At the SevenNet-l3i5 (machine-learned potential) level, MgCrTeO6 (P312) (remark: without LO-TO splitting) shows a highest-frequency Γ mode without LO–TO splitting of 620 cm^-1.

At the LDA level, orthorhombic iron monoboride (FeB) (Cmcm) shows a cell volume per atom of 7.6 Å³ per atom. In the lab, FeB (Pnma) shows a volume of 8.23 Å³/atom (300 K, diffraction).

At the HSE06 level, triclinic SnCu$_{2}$BeSeS$_{3}$ (P1) (pressurized to 20 GPa) shows a cell volume per atom of 16.1 Å³ per atom.

At the PET-OMat-S (machine-learned potential) level, orthorhombic Hf2TiCoV4Ge4 (Amm2, no. 38) shows an isotropic shear modulus μ (Hill approximation) of 43.80 GPa, a VRH-averaged elastic modulus E of 118.9 GPa, a frequency of the highest optical mode at Γ in the computed cell of 306.8 cm^-1, a VRH Poisson's ratio of 0.357, a polycrystalline longitudinal elastic wave velocity v$_{l}$ of 4.823 km/s and an aggregate shear-wave velocity V$_{S}$ of 2.276 km/s.

At the r2SCAN+rVV10 level, orthorhombic Ni$_{4}$FeMn (Pmmm) shows a N(E) within ~0.4 eV of E$_{F}$ of 0.780 states/eV per atom, a spin polarization near the Fermi level of -54.38 % and a maximum atom-resolved spin moment of 3.613 μB.

According to PBEsol+DMFT, orthorhombic V$_{5}$TaSe$_{4}$ (Cmmm) has a long-time d-shell moment in the paramagnet (maximum over sites) of 0.281 μB, a largest instantaneous d-shell magnetic moment of 1.889 μB and a quasiparticle mass renormalisation of 1.298.

According to AK13, tetragonal ZnMg$_{2}$N$_{2}$ (I4/mmm) (pressurized to 16 GPa) has a calculated minimum direct band gap of 0.737 eV.

According to PET-MAD-S 1.6 (machine-learned potential), cubic Ni$_{2}$ZrMg (Fm$\bar{3}$m) (shear strain of +1.5% between the [001] and [110] directions) has an energy relative to the unstrained structure of 0.512 meV atom⁻¹ and a τ of 0.756 GPa.

At the Hartree-Fock level, rhombohedral Ga$_{2}$In$_{2}$PAs$_{3}$ (R3m) (biaxial ε$_{∥}$ = +2%, (10$\bar{1}$0) plane) shows an energy relative to the unstrained structure of 10.79 meV atom⁻¹ and an average in-plane stress (tensile positive) of 3.158 GPa.

At the LDA (VWN) level, ZrCuGaSn (P-1) shows a N(E) within ~0.4 eV of E$_{F}$ of 0.363 states/eV per atom.

At the r2SCAN level, InGa3SbAs3 (Amm2) shows a lowest optical phonon frequency at Γ (imaginary shown as negative) of 48.77 cm^-1.

At the PBEsol level, LiSn2I5 (C2) (+2% uniaxial strain along [100]) shows a cell volume per atom of 38.3 Å³ per atom.

According to r2SCAN, rhombohedral YKTe$_{2}$ (R$\bar{3}$m) has a unit-cell edge length a of 4.492 angstrom, a c-axis lattice parameter of 24.52 angstrom, a density of 4.456 g/cc, an average nearest-neighbor distance ⟨d$_{NN}$⟩ of 3.210 angstrom and a mean bond length at the Y site for 6-fold coordination of 3.109 angstrom.

At the HISS level, cubic CoRuTa$_{6}$ (Pm$\bar{3}$) shows a calculated energy gap of 0.00 eV.

According to DD-r2SCANH, K2TlTaSe4 (I-42m) has a calculated minimum direct band gap of 3.626 eV.

According to LDA+SOC, orthorhombic CuRb$_{2}$Br$_{3}$Cl (Amm2) (at the lattice parameters of Rb$_{2}$AgBr$_{3}$Cl) has a maximum atom-resolved spin moment of 0.337 μB and a max. abs. orbital moment on a single atom of 0.010 μB.